Simulation summary

Crystal, Space group, Case, Functional, Remark, Result, lab value
trigonal Al2InBAs4, "P3m1, No. 156", -, MACE-MPA-0 (machine-learned potential), -, ΔH_f -0.08 eV per atom, -
trigonal FeSc5S6, "P-31m, No. 162", -, r²SCAN, not the ground state, elastic constant C13 79.91 GPa; elastic constant C33 191.6 GPa; elastic constant C44 77.03 GPa; highest spin moment of any atom 2.850 μB; polycrystalline Poisson's ratio ν (Hill average) 0.255; longitudinal acoustic velocity (polycrystalline average) 6.913 km/s, -
CaPb4S5, Immm, -, GGA-PBEsol, -, average volume per atom 25.1 Å³ per atom, -
tetragonal InCuAg, "I4mm, No. 107", -4.5% biaxial strain in the (100) plane, r²SCAN, -, c 8.977 angstrom; mass density 9.467 g/cm^3; mean NN distance 2.757 angstrom; min. In–1NN distance 2.792 angstrom; longest center-to-vertex distance in the In coordination polyhedron 3.575 angstrom; lattice strain perpendicular to the (100) planes 9.114 %, -
hexagonal Al3Pd2Y, "P6/mmm, No. 191", -, r²SCAN, -, DOS within ~0.2 eV of E_F 0.397 states/eV per atom, -
tetragonal Hg4SSeTe2, "P-42m, No. 111", -, PET-OMAD-S (machine-learned potential), -, Γ-point frequency of the computational cell's topmost phonon branch 223.7 cm⁻¹, -
1T-PdSe2, "P-3m1, No. 164", +2.25% shear strain between [0001] and [1-100], PET-OMat-S (machine-learned potential), without LO-TO splitting, top zone-centre optical mode 236 cm⁻¹, "unstrained PdSe2 (orthorhombic puckered pentagonal layered, Pbca): highest zone-centre phonon 271.5 cm⁻¹ (300 K, Raman)"
hexagonal diamond Si, -, -, HSE, -, theoretical minimum direct band gap 1.720 eV, "Si (phase not stated): smallest direct gap 3.4 eV (4.2 K, at Γ point)"
rhombohedral AlCu2Ba, "R-3m, No. 166", "+2.25% uniaxial strain along [0001], other dimensions held", r²SCAN, -, mean NN distance 2.684 angstrom; min. Al–1NN distance 2.501 angstrom; longest center-to-vertex distance in the Al coordination polyhedron 2.502 angstrom, -
hexagonal Ni5Fe, "P-62m, No. 189", -, LDA, -, DOS within ~0.2 eV of E_F 1.042 states/eV per atom; electron spin polarization in an energy window around E_F -64.23 %; highest spin moment of any atom 2.515 μB, -
KNa2Sb, Fm-3m, -, GGA-PBEsol, -, ΔH_f -0.44 eV per atom, -
cubic FeSrO3, -, -, r2SCAN+rVV10, -, total magnetic moment per atom 0.78 μB/atom, "saturation moment per atom 0.7 μB (in a saturating field, 4 K, pulsed-field magnetization along [111])"